Calculated properties

| Compound | Symmetry | Case | Method | Remark | Highest optical phonon frequency at Γ [cm^-1] | measured |
|---|---|---|---|---|---|---|
| CdZn3Se4 | No. 160 | under biaxial strain of +2.4% in the (11-20) plane, other dimensions fixed | PBEsol | without LO-TO splitting | 219 | - |
| SrRhGe3 | No. 107 | pressure: 5 GPa | r2SCAN | without LO-TO splitting | 258 | - |
| Hg3Zn2Te5 | I-4m2 | +2.4% uniaxial strain along [001] | r2SCAN | without LO-TO splitting | 180 | - |
| TaPd | No. 123 | - | LDA | without LO-TO splitting | 188 | - |
| keutschite (AgCu2AsS4) | - | - | r2SCAN | without LO-TO splitting | 345 | - |
| IrPt2Cu | No. 47 | - | PET-OMat-S (machine-learned potential) | without LO-TO splitting | 197 | - |
| SrCaPd2Zn | No. 44 | - | PBEsol | without LO-TO splitting | 201 | - |
| SiS2 (silicon disulfide) | No. 154 | pressure: 4.5 GPa | PET-OMAD-S (machine-learned potential) | without LO-TO splitting | 558 | SiS2 (bulk chain structure of edge-sharing tetrahedra, Ibam) at ambient pressure: highest zone-centre phonon = 630 cm⁻¹ (Raman) |
| PbMnBr2I2 | No. 12 | - | rVV10 | without LO-TO splitting | 150 | - |
| PbHg4SeTe4 | R3m | on the lattice of CdHg4SeTe4 | r2SCAN | without LO-TO splitting | 155 | - |
| GaMoO4F | P4/nmm | at 12 GPa | HSE06 | without LO-TO splitting | 1080 | - |
| InGa2N2As | Imm2 | -1.5% biaxial strain in the (001) plane | r2SCAN | without LO-TO splitting | 558 | - |
| Si (silicon) | No. 12 | [100] axis strained uniaxially by +2% | PBEsol | without LO-TO splitting | 529 | unstrained Si (Fd-3m): highest zone-centre phonon = 520.9 cm⁻¹ (Raman) |
| Mg2ZnCdSe4 | No. 8 | (010)-plane biaxial strain: +3% | r2SCAN | without LO-TO splitting | 285 | - |
| SnSiS2Se2 | No. 5 | - | r2SCAN | without LO-TO splitting | 524 | - |
| CdHg3Te4 | No. 38 | [001], [100] shear strain component = +1.8% | PBEsol | without LO-TO splitting | 145 | - |
| In2AlP2As | I-4m2 | - | PBEsol | without LO-TO splitting | 394 | - |
| Li2ScO6Cl | No. 148 | - | PBEsol | without LO-TO splitting | 730 | - |
| Sc2SeTe2 | No. 166 | [1-100], [11-20] shear strain component = +1.5% | rVV10 | without LO-TO splitting | 252 | - |
| BaYO2Cl | P4mm | - | PBEsol | without LO-TO splitting | 439 | - |
| Pb6MgSe7 | No. 139 | in the Pb6CdSe7 lattice | SevenNet-0 (machine-learned potential) | without LO-TO splitting | 251 | - |
| hcp hafnium | No. 194 | (10-10)-plane biaxial strain: +1% | r2SCAN | without LO-TO splitting | 87 | - |
| Ba4PN | No. 10 | - | MACE-MPA-0 (machine-learned potential) | without LO-TO splitting | 240 | - |
| Sr2Zn4AlInSi2 | C2 | - | PET-MAD-S 1.6 (machine-learned potential) | without LO-TO splitting | 335 | - |
| K2AuCuS2 | No. 12 | - | r2SCAN | without LO-TO splitting | 398 | - |
| CaOCl | No. 12 | - | PET-MAD-S 1.6 (machine-learned potential) | without LO-TO splitting | 845 | - |
| Al6P3AsSb2 | No. 156 | - | r2SCAN | without LO-TO splitting | 452 | - |
| Bi2ScAlO6 | No. 148 | - | PBEsol | without LO-TO splitting | 686 | - |
| Na4BaP2 | R-3m | on the lattice of Na4RaP2 | HSE06 | without LO-TO splitting | 240 | - |
| Ba2ScO3Cl | No. 129 | - | PBEsol | without LO-TO splitting | 613 | - |
| ZnSiN2 (zinc silicon nitride) | No. 166 | - | LDA | without LO-TO splitting | 747 | - |
| gupeiite (triiron silicide) | - | - | HISS | doubtful; without LO-TO splitting | 313 | - |